First-principles data

MgScSn2 (space group P4/mmm) by PBEsol -> volume 22.2 Å³/atom
trigonal Hg₄Mg₂STe₅ (space group No. 156) by PBE0 -> calculated band gap 0.45 eV
trigonal TiZrHfS₆ (space group No. 156), uniaxial strain ε = +0.75% along [11-20] by HSE06+D3(BJ) (remark: doubtful) -> calculated band gap 0.93 eV
tetragonal Ca₅Se₄Te (space group No. 87) by r²SCAN+D3(BJ)-ATM -> static dielectric constant 11.3
orthorhombic Fe₄SbAs (space group No. 74) by r²SCAN+rVV10 -> density of states within about 0.4 eV of the Fermi level 0.495 states/eV per atom, spin polarisation near the Fermi level -27.89 %, largest spin moment on one atom 2.990 μB
tetragonal Al₂InScN₄ (space group No. 115), pressure: 10 GPa by PBEsol (remark: without LO-TO splitting) -> highest zone-center phonon 776 cm-1
Al3NAs2 (space group I-4m2), at 12 GPa by PET-OMat-S+D3(BJ) (machine-learned potential) -> mean lattice thermal conductivity at 300 K 15.04 W/(m K), lattice thermal conductivity across the c axis at 300 K 19.03 W/(m K), mean lattice thermal conductivity at 300 K with a single isotope of each element 15.05 W/(m K)
cubic GaIn₃Sb₄ (space group No. 215) by BEEF-vdW -> bulk modulus 35 GPa
rhombohedral KAsO₃ (space group No. 148) by TM -> electron effective mass 0.46 m_e
Ga8TeSe7 (space group P3m1) by PBEsol+D3 (remark: doubtful: it includes the strain energy of another functional's geometry) -> formation energy -0.53 eV/atom
rhombohedral InSi₂ (space group No. 166) by PBEsol -> bulk modulus 58 GPa
rhombohedral Al₃In₂N₅ (space group No. 160), biaxial ε_∥ = +2%, (0001) plane by PBEsol (remark: doubtful) -> mean electronic relative permittivity 6.131, long-wavelength refractive index (mean over directions) 2.476
YInGa2N4 (space group I-4), -3.6% biaxial strain in the (001) plane, other dimensions held by r²SCAN -> static dielectric constant 10.7
Hf4GaAlN2 (space group P-6m2), on the lattice of Ti4GaAlN2 by PBEsol -> resistivity at 300 K 16.5 μΩ cm
orthorhombic Hg₃MgS₃Te (space group No. 31), in the CdHg₃S₃Te lattice by PET-OMat-S+D3(BJ) (machine-learned potential) (remark: without LO-TO splitting) -> highest zone-center phonon 330 cm-1
MgPd2Zn (space group P4/mmm) by r²SCAN -> formation energy -0.66 eV/atom
monoclinic MgSb₂O₆ (space group No. 12) by rMS-RPBEl -> formation energy -1.45 eV/atom [experiment: MgSb2O6 (P42/mnm): formation enthalpy -1733 kJ/mol (at 298 K, from the Gibbs energy and entropy)]
monoclinic InAgSTe (space group No. 9) by r²SCAN -> formation energy -0.47 eV/atom
LaPbSbO6 (space group P312) by HSE06 -> calculated smallest direct gap 3.807 eV
trigonal PdRh (space group No. 164) by rSCAN -> volume 14.5 Å³/atom
rhombohedral GaCd₂Au (space group No. 160), in the AuIn₂Ga lattice by r²SCAN+SOC -> density of states within about 0.2 eV of the Fermi level 0.376 states/eV per atom, mean Fermi velocity 10.02 10⁵ m/s
monoclinic MoSSe (space group No. 8) by HSE06+D3(BJ) -> calculated band gap 1.17 eV [experiment: MoSSe (P3m1): optical gap 1.68 eV (film, 1 layer, photoluminescence)]
rhombohedral ZnCd₃S₃Te (space group No. 160) by TASK -> calculated smallest direct gap 2.172 eV
trigonal ZrSc₂Ba₃O₉ (space group No. 164) by MACE-MPA-0 (machine-learned potential) (remark: without LO-TO splitting) -> highest zone-center phonon 654 cm-1
LaGeN2F (space group Cmcm), -2.4% uniaxial strain along [100] by GW (G0W0 from r²SCAN) -> calculated band gap 2.87 eV
LaIrCo2 (space group R-3m), on the lattice of LaFeCo2 by optB86b-vdW -> density of states within about 0.2 eV of the Fermi level 1.115 states/eV per atom, mean Fermi velocity 2.171 10⁵ m/s, spin polarisation near the Fermi level -56.54 %, largest spin moment on one atom 0.853 μB
L21 InPd₂Ti by r²SCAN -> density of states within about 0.2 eV of the Fermi level 0.805 states/eV per atom, mean Fermi velocity 3.212 10⁵ m/s, shear modulus (Hill average) 32.76 GPa, Young's modulus (Hill average) 91.95 GPa, elastic constant C11 172.2 GPa, elastic constant C12 152.0 GPa
BaCaS2 (space group P63/mmc) by LDA (remark: without LO-TO splitting) -> highest zone-center phonon 319 cm-1
monoclinic AlCdLiTe₃ (space group No. 8) by MACE-MPA-0 (machine-learned potential) (remark: without LO-TO splitting) -> highest zone-center phonon 339 cm-1
rhombohedral CoNi₃Nb₂ (space group No. 166) by PBEsol -> volume 12.5 Å³/atom
tetragonal NbAlO₄ (space group No. 109) by r²SCAN+rVV10 -> volume 10.3 Å³/atom
tetragonal Zn₂GeO₄ (space group No. 122), pressure: 9 GPa by HSE06 -> calculated band gap 4.09 eV [experiment: Zn2GeO4 (R-3) at ambient pressure: band gap 4.68 eV]